Crystal & Space group & Case & Method & Remark & Result & observed \\
\hline
MgZn2TeO6 & C2/c, monoclinic & hole transport & r2SCAN+SOC & - & thermopower S with 1e+18 carriers/cm³ at 300 K 776 μV/K; thermopower S with 1e+19 carriers/cm³ at 300 K 578 μV/K; thermopower S with 1e+20 carriers/cm³ at 300 K 380 μV/K; thermopower S with 1e+21 carriers/cm³ at 300 K 183 μV/K & - \\
Ag2TeS3 & Cc, monoclinic & - & DFT (r2SCAN) & - & position of the strongest infrared absorption band 304 cm-1; integrated molar absorption coefficient of the strongest IR band 301 km/mol; total integrated IR intensity 1263 km/mol; highest polar LO phonon frequency 367 cm-1 & - \\
YCl3 & C2/m, monoclinic & - & r2SCAN+rVV10 & - & phonon cut-off frequency ν_max 313 cm-1; frequency of the highest longitudinal optical (LO) mode at the Γ point 311 cm-1; phonon band centre 161 cm-1; Debye temperature ΘD based on the mean phonon frequency ⟨ω⟩ 309 K; width of the largest phonon bandgap 57 cm-1; zero-point energy correction 30.0 meV per atom & - \\
TmZn2 & Imma & - & DFT (r2SCAN) & - & root-mean-square displacement of thulium atoms along a at 298 K 0.090 Å; Tm rms displacement from equilibrium along b, ⟨u_b²⟩^(1/2), at 298 K 0.080 Å; u_rms,∥c(Tm, 298 K) 0.092 Å; root-mean-square displacement of zinc atoms along a at 298 K 0.082 Å; Zn rms displacement from equilibrium along b, ⟨u_b²⟩^(1/2), at 298 K 0.111 Å; u_rms,∥c(Zn, 298 K) 0.084 Å & - \\
Cs3Sb2Br9 & P-3m1, trigonal & - & r2SCAN+rVV10 & - & cell volume per atom 36.6 Å3/atom & volume = 37.80 Å³/atom (diffraction) \\
Zn2SnS4 & I-42m, tetragonal & - & DFT (r2SCAN) & - & highest polar LO phonon frequency 375 cm-1 & - \\
Ca2MnO3 & P-3m1 & - & hybrid DFT (HSE06) & - & ε_inf 3.68; refractive index (RI) 1.92; double refraction 0.019; sub-gap reflectivity R 0.099; electronic polarizability 8.62 Å³ per formula unit & - \\
ScB4 & P4/mbm, tetragonal & - & DFT (r2SCAN) & - & dimensionless electron–phonon coupling (EPC) strength λ 0.35; relative contribution of the three lowest phonon branches to λ 24 %; SC transition temperature (Tc) 0.14 K; anisotropic Tc 0.13 K; McMillan Tc 0.16 K; Tc (Allen-Dynes) 0.16 K & - \\
YNb3S6 & P63/mcm & - & DFT (r2SCAN) & - & phonon cut-off frequency ν_max 427 cm-1; frequency of the highest longitudinal optical (LO) mode at the Γ point 427 cm-1; phonon band centre 259 cm-1; Debye temperature ΘD based on the mean phonon frequency ⟨ω⟩ 498 K; width of the largest phonon bandgap 10 cm-1; zero-point energy correction 48.2 meV per atom & - \\
D019 WCo3 & - & - & DFT (r2SCAN) & - & pressure derivative of the highest mode frequency 2.1 cm-1/GPa; Grüneisen parameter of the highest-frequency mode 1.80; lowest mode gamma of vibrations at 50 cm-1 or higher 1.1; bulk modulus 250 GPa & - \\
Na2CS3 & C2/c & electrons & r2SCAN+SOC & - & thermopower S with 1e+18 carriers/cm³ at 600 K -645 μV/K; thermopower S with 1e+19 carriers/cm³ at 600 K -447 μV/K; thermopower S with 1e+20 carriers/cm³ at 600 K -252 μV/K; thermopower S with 1e+21 carriers/cm³ at 600 K -86 μV/K & - \\
A-type Eu2O3 & - & at T = 300 K & DFT (r2SCAN) & - & frequency below which phonons contribute 50% of κL in 100 nm grains 83 cm-1; frequency below which phonons contribute 90% of κL in 100 nm grains 279 cm-1 & - \\
Ga3SiCN3 & Pm, monoclinic & at T = 600 K & DFT (r2SCAN) & - & cubic anharmonicity of the forces at classical thermal amplitudes as a percentage of the harmonic term 18; percentage share of four-phonon interactions in the scattering of heat-conducting phonons 6; tunnelling contribution as a percentage of thermal conductivity 0.00 & - \\
Mn2CrVSe6 & R3, rhombohedral & at T = 600 K & DFT (r2SCAN) & - & cubic anharmonicity of the forces at classical thermal amplitudes as a percentage of the harmonic term 28; percentage share of four-phonon interactions in the scattering of heat-conducting phonons 9; tunnelling contribution as a percentage of thermal conductivity 10 & - \\
CuGeO3 & P21/c, monoclinic & at T = 600 K & DFT (r2SCAN) & - & a-axis lattice thermal conductivity 5.2 W/mK; lattice thermal conductivity along [010] 5.4 W/mK; κL,c 6.8 W/mK & - \\
Tl2O & R-3m, rhombohedral & - & r2SCAN+SOC & The undoped crystal's own electrons and holes change the coefficient by 10 μV/K or more up to 10¹⁸ per cm³ at 600 K and up to 10¹⁹ at 900 K, and the second set's often at heavier doping and lower temperature too. Those values, of which some even have their sign reversed, hang on the gap, and on giving electrons and holes the same relaxation time. r2SCAN usually makes a gap too narrow. HSE06 gives these bands a gap of 0.89 eV & intrinsic Seebeck coefficient along the a axis at 600 K -355 μV/K; intrinsic Seebeck coefficient along the a axis at 900 K -274 μV/K; Sc (undoped, 600 K) 106 μV/K; Sc (undoped, 900 K) 122 μV/K & - \\
BaCaZnSb2 & Cmc21 & - & r2SCAN and r2SCAN+rVV10 & - & highest polar LO phonon frequency 233 cm-1 & - \\
ordered MgTe0.8Se0.2 & P3m1, trigonal & - & r2SCAN and r2SCAN+rVV10 & - & highest polar LO phonon frequency 319 cm-1 & - \\
CaB2C6 & Fmm2, orthorhombic & - & DFT (r2SCAN) & signs depend on the cell's orientation & piezoelectric strain tensor component d15 -2.7 pC/N; piezoelectric strain tensor component d24 -1.1 pC/N; piezoelectric strain tensor component d31 -1.4 pC/N; piezoelectric strain tensor component d32 1.2 pC/N; piezoelectric strain tensor component d33 1.8 pC/N & - \\
La2ScAlS6 & P21/c & at 600 K & DFT (r2SCAN) & - & frequency below which phonons contribute 50% of κL in 100 nm grains 54 cm-1; frequency below which phonons contribute 90% of κL in 100 nm grains 270 cm-1 & - \\
La2ZnFeO6 & R-3, rhombohedral & - & r2SCAN+U & may be too low, without LO-TO splitting & phonon cut-off frequency ν_max 627 cm-1 & - \\
MnIn2AlS6 & C2/c, monoclinic & - & DFT (r2SCAN) & - & root-mean-square displacement of aluminum atoms along a at 298 K 0.101 Å; Al rms displacement from equilibrium along b, ⟨u_b²⟩^(1/2), at 298 K 0.093 Å; u_rms,∥c(Al, 298 K) 0.099 Å; root-mean-square displacement of sulfur atoms along a at 298 K 0.127 Å; S rms displacement from equilibrium along b, ⟨u_b²⟩^(1/2), at 298 K 0.108 Å; u_rms,∥c(S, 298 K) 0.098 Å & - \\
RbBS3 & P21/c & - & DFT (r2SCAN) & - & average frequency weighted by the Rb partial VDOS 61 cm-1; average frequency weighted by the B partial VDOS 611 cm-1; average frequency weighted by the S partial VDOS 266 cm-1 & - \\
KCoO2 & P4/nmm, tetragonal & at T = 300 K & r2SCAN+U & - & κph 8.6 W/mK; monoisotopic lattice thermal conductivity 8.7 W/mK; polycrystalline lattice thermal conductivity (100 nm grain size) 6.3 W/mK; thermal diffusivity due to phonons 3.6 mm²/s; volumetric specific heat at constant volume 2.40 MJ/(m³ K); anharmonic phonon linewidth as a percentage of phonon frequency (weighted by heat capacity) 1.9 & - \\